Simulation summary

rMS-RPBEl gives a neutral Ga vacancy in Mg4Au3Ga in P4/mmm (32-atom cell, from the pure elements) (remark: doubtful: it includes the strain energy of another functional's geometry) an E_form of 0.15 eV.

GGA-PBEsol gives an Ag₃Cu₄(100) slab in #139 (5.7 Å thick layer) a surface energy σ of 1.49 J m-2.

TPSS predicts that a substitutional Bi impurity at the Be site in zinc blende BeS in #216 (1 out of 16) (remark: doubtful: the moment doesn't fit the electron count, so bands are partly filled on this k-mesh) has a net spin magnetisation per cell of 0.785 Bohr magnetons and a maximum atom-resolved spin moment of 0.217 Bohr magnetons.

When C (diamond, Fd-3m) is measured, the band gap is 5.47 eV (undoped). HSE predicts that a Cl substitutional in 3R graphite (C) (1 out of 50) has a calculated maximum gap around the Fermi energy of 0.331 eV, a calculated ε(lowest unoccupied) − ε(highest occupied) of 0.000 eV and a maximum atom-resolved spin moment of 0.056 Bohr magnetons.

In the lab, AuGeLa (P63mc) shows a volume of 23.45 Å³/atom (diffraction). r²SCAN predicts that AuGeLa in #187 has a volume per atom of 24.1 Å³ per atom.

WC gives a substitutional vanadium impurity at the Mo site (site 2 of 2) in MoNaO₂ in #2 (1 out of 8) (remark: doubtful: it includes the strain energy of another functional's geometry) a substitution energy E_sub of -0.88 eV.

r²SCAN+SOC predicts that In₂IrMg₄Pt in #187 (remark: doubtful: it includes the strain energy of another functional's geometry) has a formation energy per atom of -0.48 eV per atom.

r²SCAN gives a substitutional Fe impurity at the Mn site in AgAl₂Mn in #123 (1 out of 8) an a-axis length of 2.813 angstrom, a c of 7.514 angstrom, an average distance from the dopant site to its 12 nearest neighbors of 2.675 angstrom and a relative change in mean atomic volume of -0.579 %.

r²SCAN predicts that a Ca₃GaMg₂(010) slab in #65 (16.1 Å thick layer) has an average nearest-neighbor distance of 3.224 angstrom, a film thickness (nucleus to nucleus) of 13.77 angstrom and a smallest interatomic separation of 3.099 angstrom.

PET-MAD-S 1.6+D3(BJ) (machine-learned potential) predicts that GaIn₅Se₅Te in #8 has a lowest optical-branch frequency at the BZ center (negative for an imaginary mode) of 37.34 1/cm.

DFT-LDA gives a CaFeIrP₂(100) slab in #119 (5.8 Å thick layer) (remark: doubtful: it includes the strain energy of another functional's geometry) a surface energy σ of 1.99 J m-2.

GGA-PBEsol gives a substitutional Y impurity at the Ru site in B₃Ru₂ in #194 (25% Y doping) an average DOS within approximately ±0.4 eV of the Fermi level of 0.268 states/eV per atom.

r²SCAN predicts that a RhRuSnY(110) slab in #216 (4.6 Å thick layer) has a surface energy σ of 1.27 J m-2.

GGA-PBEsol predicts that a neutral Zn monovacancy in FeZnZr₆ in #12 (32 atoms per supercell) has an average DOS within approximately ±0.4 eV of the Fermi level of 0.992 states/eV per atom, a degree of spin polarisation around E_F of 0.21 %, a net spin magnetisation per cell of 1.003 Bohr magnetons and a maximum atom-resolved spin moment of 0.424 Bohr magnetons.

r²SCAN+D3(BJ)-ATM gives a Ca₂H₆Ru(111) slab in #225 (12.3 Å thick layer) an electron affinity χ of 1.22 eV.

HSE gives a (001) film of ZrTiSi (about 7 Å thick (on the ordered crystal's own axes)) an average DOS within approximately ±0.2 eV of the Fermi level of 0.653 states/eV per atom.

GGA-PBEsol predicts that Ga₃N₂P in #119 has an average DOS within approximately ±0.4 eV of the Fermi level of 0.075 states/eV per atom.

GGA-PBEsol gives a CuGe₄La₂Pt(010) slab in #38 (10.9 Å thick layer) a work function Φ of 3.85 eV.

HSE12s gives FeO₄Se in #31 (remark: not the ground state) a maximum atom-resolved spin moment of 3.759 Bohr magnetons.

GGA-PBEsol predicts that a substitutional Cd impurity at the Al site in AlFeGa₄ in #140 (1 out of 4) (remark: doubtful) has a substitution energy E_sub of 1.06 eV.

DFT-LDA predicts that a BiOS₂Te(101) slab in #129 (11.3 Å thick layer) has a work function Φ of 4.82 eV.

r²SCAN+rVV10 gives Ag₂Mn₂Se₆Ti in #162 (remark: doubtful: it includes the strain energy of another functional's geometry) a formation energy per atom of -0.70 eV per atom.

HISS+SOC gives an AlIn₄N₃P₂(112̄0) slab in #160 (3.7 Å thick layer) (remark: doubtful: this k-mesh is coarse for a metal) an electron affinity χ of 3.27 eV.

BEEF-vdW gives a substitutional Pt impurity at the Ag site (next to 10 Ag and 2 Au) in Ag₇Au₂ in #162 (1 out of 21) (remark: doubtful) an average DOS within approximately ±0.4 eV of the Fermi level of 0.256 states/eV per atom.

r²SCAN+D3(BJ) predicts that a RuSc₄Zn(110) slab in #123 (9.1 Å thick layer) has a surface energy σ of 1.71 J m-2.

GGA-PBEsol predicts that a neutral Sn monovacancy in PdSe₃Sn in #12 (30 atoms per supercell) (remark: doubtful) has a net spin magnetisation per cell of 0.000 Bohr magnetons.

GGA-PBEsol gives neutral antisite Ba on the Ga sublattice (11-fold site) in BaGa₆Ni₄ in #187 (supercell size: 33 atoms, reference: pure elements) an E_form of 2.61 eV.

SG4 gives a substitutional Pb impurity at the Sc site in CrB-type ScSi (1 out of 14) an average DOS within approximately ±0.4 eV of the Fermi level of 0.535 states/eV per atom.

GGA-PBEsol gives a (001)-oriented film of NiPd₂ (around 12 Å thick, {110} surface in the parent cubic setting, substitutional Rh on the outermost Pd sites) an average DOS within approximately ±0.2 eV of the Fermi level of 1.534 states/eV per atom, a degree of spin polarisation around E_F of -57.83 % and a maximum atom-resolved spin moment of 1.097 Bohr magnetons.

rev-vdW-DF2 gives As substituting for Te (2-fold site) in a sheet of GeTe (1 in 16) a calculated maximum gap around the Fermi energy of 0.872 eV and a calculated ε(lowest unoccupied) − ε(highest occupied) of 0.000 eV.

GGA-PBEsol gives AuMg₄Zn₃ in #166 a lowest optical-branch frequency at the BZ center (negative for an imaginary mode) of 55.33 1/cm.

GGA-PBEsol predicts that a substitutional Zr impurity at the Np site in Al₃Np in #221 (1 out of 8) has an a-axis length of 4.187 angstrom, an average distance from the dopant site to its 12 nearest neighbors of 2.953 angstrom and a relative change in mean atomic volume of -1.286 %.